DFT results

Compound; Symmetry; Case; measured; Theory; Remark; Volume [Å3/atom]
Pt2Mo3W3; No. 115; -; -; PET-OMat-S (machine-learned potential); -; 16
RuCo2IrSi4; No. 47; at 15 gigapascals; -; SevenNet-l3i5 (machine-learned potential); doubtful: it relaxed to a cell whose proportions differ from the given one's by over 8%; 12
Ge2Bi2S5; No. 8; -; -; MACE-MPA-0 (machine-learned potential); -; 26
Mo15W; No. 221; -; -; DFT-HSE06; -; 15
TiBaS3; No. 99; -; TiBaS3 (P63/mmc): volume 22.92 Å³/atom (diffraction); DFT-PBEsol; -; 22
yuanjiangite (SnAu); -; -; volume 22.35 Å³/atom (diffraction); HISS+SOC; -; 23
TiMg2O4; No. 74; at 12 gigapascals; -; DFT-r2SCAN; -; 10
Sn2PdNiS6; No. 8; -; -; r²SCAN+rVV10; -; 23